HSE06 ΔSCF on r2SCAN geometries predicts that an O atom (neighbours Zn at 1.95 Å (which has 5 O), In at 2.05 Å (5 O), In at 2.05 Å (5 O); 2.61 Å from the defect) at an O vacancy holding one H (charge +1; as H on metal; the missing O was bonded to 3 In; nearest metals In at 2.0 Å, In at 2.3 Å, In at 2.5 Å, Zn at 3.6 Å and In at 3.7 Å) in amorphous In-Ga-Zn oxide (In:Ga:Zn = 3:1:2) (remark: not checked against measurements; a learned potential made the glass; without the cell's charged background, about 0.2 eV higher per unit of positive charge) has an EB(O 1s) − ⟨EB(O 1s, defect-free film)⟩ of -0.87 eV.
r2SCAN with half a core hole predicts that an O atom (neighbours In at 2.14 Å (which has 5 O), In at 2.18 Å (6 O), In at 2.29 Å (4 O), In at 2.34 Å (6 O); 2.76 Å from the defect) at an O vacancy (charge 0; the missing O was bonded to 3 In; nearest metals In at 1.7 Å, In at 2.0 Å, In at 2.1 Å, In at 3.7 Å and In at 3.7 Å) in amorphous In-Ga oxide (In:Ga = 3:1) (1 eV broadening, energy scale calibrated to ZnO's measured peak) (remark: not checked against measurements; a learned potential made the glass; the structure isn't a minimum in HSE06; it may ionize in a larger cell) has a maximum cross-section σ_max of the 1st of 3 O K-edge absorption peaks of 1.21 Mb, an O K-edge absorption cross section at the 2nd of 3 peaks of 0.94 Mb and a maximum cross-section of the 3rd of 3 peaks in the O K-edge absorption spectrum of 0.88 Mb.
r2SCAN+rVV10 gives a P atom (bonded to 3 H, and to Ru of the surface) of intact adsorbed PH3 on Ru(0001), with a full layer of H in fcc hollows (coverage 0.99 per nm²) a bond length d(P-H) of 1.41 Å, a d(P–Ru_surf) of 2.29 Å and a height h above the top non-H atom of the adsorbate-free slab of 2.6 Å.
r2SCAN+rVV10 gives a slab model of the monoclinic HfO2 (001) surface (P21/c, free-standing, 6 cation layers) (HCl adsorbed on both faces, 2 per 26 Å² on each) (remark: not checked against measurements; sensitive to the arrangement of H; the k-mesh can miss a band edge) an ionization energy averaged over both surfaces of 8.11 eV, a mean of the top- and bottom-surface EAs of 4.31 eV and a calculated electronic band gap (counting any surface states) of 3.80 eV.
r²SCAN predicts that V_O–H complex with a single H in low-density a-InGaZnO4 (density 4.75 g/cm³) (q = +1, d(H–In) = 1.75 Å, d_min(H···O) = 2.96 Å) (remark: a learned potential made the glass; this method's wavenumbers just missed their lab check) has a highest H vibrational frequency in the harmonic approximation of 1599 cm^-1 and a Bader net charge on hydrogen of -0.36 e.
rev-vdW-DF2 gives an Ni cluster (n = 2) deposited on α-cristobalite SiO2(101) with 4.9 Q³ (single) silanols per nm² (best structure from the search, no reaction with the substrate) (remark: the same calculation in r2SCAN+rVV10 missed its lab check; rests on an intact structure that is metastable against reacting with the surface) an energy per atom to break the cluster up completely into isolated adatoms on the surface of 0.49 eV, a ΔE for detaching one adatom to infinite separation on the surface of 0.98 eV and a per-atom energy with the bulk metal as zero of 2.89 eV.
rev-vdW-DF2 predicts that CHCHCHO adsorbed on Cu(111) (remark: this method missed its lab check) has a formation energy relative to CH4(g), H2O(g) and H2(g) of 4.52 eV.
r2SCAN ΔSCF predicts that an In atom (with a share of the trapped electrons; neighbours O at 2.11, 2.13 and 2.21 Å; nearest metal In at 2.93 Å; 2.74 Å from the defect) at interstitial H (charge -1; as a hydroxyl; nearest metals Ga at 2.5 Å, Ga at 2.6 Å, In at 2.7 Å, In at 2.7 Å and In at 2.8 Å) in amorphous oxide with a metal composition of In:Ga:Zn = 2:1:1 (remark: not checked against measurements; a learned potential made the glass; metals trap two of the electrons, and in HSE06 such forms are almost never as stable as charge +1; includes a lasting rearrangement of the glass; without the cell's charged background, about 0.2 eV higher per unit of positive charge) has an EB(In 3d) − ⟨EB(In 3d, defect-free film)⟩ of -0.14 eV.
r2SCAN with semicore states gives the 36 In atoms in amorphous ternary oxide containing indium and zinc in a mole ratio of 1 to 1 (pristine structure from quench run 3) (remark: such values missed their lab check, which had only other elements; a learned potential made the glass) an overall mean magnitude of the ¹¹⁵In NMR quadrupolar coupling C_Q of 212 MHz, a ¹¹⁵In QCC C_Q (mean magnitude over the 15 atoms with an oxygen coordination number of 5) of 238 MHz and a ¹¹⁵In QCC C_Q (mean magnitude over the 21 atoms with an oxygen coordination number of 6) of 193 MHz.
RPBE on rescaled rev-vdW-DF2 geometries predicts that As in place of one N atom 2.1 Å below the TiN(100) surface (remark: the same calculation in rev-vdW-DF2 missed its lab check on pure metals; reference state: run without spin, though it may be magnetic) has a segregation energy relative to the equivalent site 4.3 Å below the surface (negative if this site is favored) of -0.06 eV.
r²SCAN gives S substituting for Si at the coincidence interface of B20 CoSi(001) with Ru(0001) (one solute atom per 0.96 nm², matched at 5:15 surface cells, rotated by 11.6°, Ru strained by 2.5% and -1.4%) (remark: not checked against measurements; an idealized interface, with no sites tried inside the Ru; the host has moments that may be an artifact; the interface was relaxed in a higher electronic state) an energy of the solute at its most stable segregation site minus that on a substitutional site in bulk CoSi of -1.20 eV.
HSE06 predicts that a Si dangling bond (Si₂Ge back-bonds) near the interface of HfO2/SiO2 with Si0.5Ge0.5(001) strained to the Si lattice (depth 0.6 Å in Si0.5Ge0.5 from interface 1, upper Si0.5Ge0.5(001)/SiO2 interface) (remark: one site in one model; shallow levels aren't counted) has a thermodynamically stable charge state for EF at the Si0.5Ge0.5 valence band maximum of 0.00 e and a stable charge state for the Fermi level at the Si0.5Ge0.5 conduction band minimum of -1 e.
HSE06 predicts that an O vacancy near the interface of Hf0.5Zr0.5O2/SiO2 on Si(001) (0.4 Å into the amorphous SiO2 from interface 3, the second interface of SiO2 with Hf0.5Zr0.5O2, at a site bonded to 1 Hf + 1 Si + 1 Zr) (remark: one site in one model; one charge is only metastable; not converged with the cell's size; this method missed its lab check; includes rebonding) has a mass-weighted structural difference between the equilibrium geometries in charge states +1 and 0 of 12.5 amu^½ Å.
r2SCAN-D4//ωB97X-D3(BJ) predicts that gaseous InMe(dmp) (name: (3-dimethylaminopropyl)(methyl)indium) (remark: not checked against measurements) has a vertical ionization potential of 5.92 eV, an adiabatic ionization energy of 4.97 eV, an EA_vert of 0.25 eV, an EA_adiab of 0.81 eV and an anion VDE of 1.12 eV.
HSE06 gives the F_O defect in a-In-Ga-Zn-O with a cation ratio of In:Ga:Zn = 4:1:1 (site: O, original bonds: O–In 2.11 Å, O–In 2.11 Å, O–In 2.11 Å) (remark: a learned potential made the glass; not checked against measurements; one site in one model; may include the glass's own relaxation; in a larger cell the conduction band may take its electrons) a transition level (+/-) below Ec of -0.95 eV.
HSE06 + one-dimensional multiphonon theory predicts that the F(C)-V(Si) associate in 4H-silicon carbide (hk pair with h on the Si sublattice and k on the C sublattice, net magnetic moment 1 μB when the charge is +2 and 2 μB when it is +1) (remark: may be a broken-symmetry spin state; such values missed their lab check badly, and real capture can be far faster) has a σp (direct multiphonon, 300 K, q = +1) of 5e-19 cm², a σp (direct multiphonon, 150 K, q = +1) of 6.6e-20 cm², a σp (direct multiphonon, 450 K, q = +1) of 1.6e-18 cm², a nonradiative hole capture coefficient at 300 K, direct multiphonon emission, for a centre initially in charge state +1 of 4.6e-12 cm³/s and an apparent activation energy Eσ for hole capture at charge +1, from the cross-section near 300 K of 0.07 eV.
rev-vdW-DF2//r2SCAN+rVV10 predicts that the reaction Ga(tfac)* + 2 F* → Ga vacancy + GaF2(tfac)(g) (tfac = trifluoroacetylacetonate) at a top Ga atom (originally bonded to 3 F and 2 O) on fluorinated β-Ga2O3(010) with 11.6×10¹⁴ F/cm² (A = 1.37 nm² per surface cell) (remark: not checked against measurements; a state may be metastable; the surface is metastable, as it has a lower form) has an E_des of the etch product of 3.82 eV.
RPBE//rev-vdW-DF2 gives bond scission in SiH3SiH2* giving SiH3* and SiH2* on C49-TiSi2(021) terminated by Si atoms (lattice constants a < c < b) a forward barrier Ea,fwd, referenced to the adsorbed reactant of 0.47 eV.
ωB97M-V//ωB97X-D3(BJ) predicts that gaseous Zr(OH)2⁻ (anion of: dihydroxozirconium) has a ground-state spin multiplicity (2S + 1) of 2.
r2SCAN-D4//ωB97X-D3(BJ) gives the electron-induced dipolar dissociation of gaseous ZrF(OH)2 into ZrF(OH)⁺ and OH⁻ (remark: not checked against measurements) an Eth (thermochemical, 0 K) of 10.64 eV.
transition-state theory with Eckart tunneling on ωB97M-V//ωB97X-D3(BJ) gives the gas-phase silylation Ru(CH3)Cp(CO)2 + SiH4 → Ru(SiH3)(CH3)(CO)2 + CpH (remark: not checked against measurements; part of the path wasn't followed, so the barrier may be higher) a log10(k∞/cm³ molecule⁻¹ s⁻¹) at 100 °C of -35.9, a log10(k∞/cm³ molecule⁻¹ s⁻¹) at 200 °C of -31.0, a log10(k∞/cm³ molecule⁻¹ s⁻¹) at 300 °C of -27.8 and a log10(k∞/cm³ molecule⁻¹ s⁻¹) at 400 °C of -25.4.
As measured, RbAg5Se3 (P4/nbm) has a = 6.081, c = 11.112 Å (diffraction). r²SCAN predicts that tetragonal RbAg5Se3 in P4/nbm has a length of lattice vector a of 6.002 Å and a unit cell dimension c of 11.455 Å.
scalar-relativistic ωB97M-V gives an isolated neutral Ag–Re atom pair (pair energy minus the sum of the isolated-atom energies, lowest state found) (remark: not checked against measurements; lacks spin-orbit coupling, which matters here) a pair potential V(r) at r = 1.1 Å of 160.0 eV, a pair potential V(r) at r = 1.2 Å of 101.8 eV, a pair potential V(r) at r = 1.3 Å of 65.80 eV, a pair potential V(r) at r = 1.4 Å of 43.20 eV, a pair potential V(r) at r = 1.5 Å of 28.66 eV and a pair potential V(r) at r = 1.6 Å of 18.98 eV.
ωB97M-V//ωB97X-D3(BJ) gives gaseous CH2CHCFCF (remark: not checked against measurements) an IP_ad (cation rearranges during geometry optimization) of 6.79 eV.
scalar-relativistic MP2 predicts that an isolated neutral Be–Al atom pair (pair energy minus the sum of the isolated-atom energies, lowest state found) (remark: not checked against measurements) has a pair potential V(r) at r = 2 Å of 0.350 eV and a pair potential V(r) at r = 2.2 Å of -0.083 eV.
r²SCAN gives the Zr(Co) defect in fluorite-type cobalt disilicide in Fm-3m (remark: not checked against measurements) a relaxation volume ΔV_rel of 17.6 Å³, a (dE_f/dε_∥)_min over orientations, (001) biaxial strain, tension positive of -441 meV/%, a maximum dE_f/dε over defect orientations for biaxial tensile strain in the (001) plane of -38 meV/%, a rate of change of the formation energy with uniaxial-stress tensile strain along [100], lowest value over orientations of -138 meV/% and a dE_f/dε for uniaxial stress ∥ [100] (ε > 0 in tension, max. over orientations) of 114 meV/%.
LAK predicts that tetragonal PdTeI in P4_2/mmc (relaxed using the r2SCAN functional) (remark: without dispersion, so weakly bound layers or chains may lie too far apart) has a Sharvin conductance per unit area through the (001) plane of 0.502 ×10¹⁵ S/m², a Sharvin conductance per unit area through the (100) plane of 0.0571 ×10¹⁵ S/m², a Sharvin conductance per unit area through the (110) plane of 0.0577 ×10¹⁵ S/m², a Sharvin conductance per unit area through the (101) plane of 0.416 ×10¹⁵ S/m² and a Sharvin conductance per unit area through the (111) plane of 0.364 ×10¹⁵ S/m².
r²SCAN predicts that an extra F atom in amorphous Ta36Si14N50 (in one cell, at the highest saddle of the easiest endless path, with nearby atoms Ta 2.05, Si 2.09, Ta 2.09, N 2.27, N 2.31, Ta 2.55 Å away, without zero-point energy) (remark: not checked against measurements; for H in metallic glasses such barriers are mostly above the measured ones; a learned potential made the glass) has an activation energy for permeation per atom relative to F2 gas of -1.24 eV and a diffusivity activation energy (Ea) of 2.93 eV.
PBEsol predicts that pseudomorphic V/Nb(110) (remark: the same calculation in r2SCAN+rVV10 missed its lab check on wetting; the program warned about an electronic state) has an Eb(1 ML) = (E_slab + N E_atom − EML/slab)/N of 5.58 eV.
ωB97M-V//ωB97X-D3(BJ) predicts that gaseous NNN (remark: not checked against measurements) has an adiabatic ionization energy of 10.90 eV.
r2SCAN on r2SCAN+rVV10 geometries gives a surface N atom (bonded to 2 H and Al, and to Al of the adsorbate; donating 2 H bonds to N; 0.1 Å above the adsorbate-free surface's top heavy atom) beside intact adsorbed AlMe2(OiPr) on AlN(0001) with 75% NH2 and 25% NH3 on the top-layer Al sites (at a coverage of 1.00/nm²) (remark: the slab has an unscreened polarization field) a ground-state Bader charge of N of -1.76 e and an atoms-in-molecules (AIM) charge on N with the core vacancy present and its charge counted of -1.50 e.
transition-state theory on r2SCAN+rVV10 predicts that tetrakis(dimethylamido)molybdenum adsorbed on a full inhibitor layer of aniline (bound by aniline → C6H6N* + ½ H2; 2.6 per nm²), less one molecule per cell, on bare Mo(110) (1.54 nm² cell) (remark: not checked against measurements; its electronic state is in doubt; with estimated vibrations) has an activation energy for molecular desorption from the Arrhenius equation at 250 °C of 0.90 eV, a log10 of the pre-exponential factor for molecular desorption in s⁻¹ at 250 °C of 18.6, a decadic logarithm of the molecular desorption rate constant in s⁻¹ at 150 °C of 7.9, a decadic logarithm of the molecular desorption rate constant in s⁻¹ at 250 °C of 10.0 and a decadic logarithm of the molecular desorption rate constant in s⁻¹ at 350 °C of 11.4.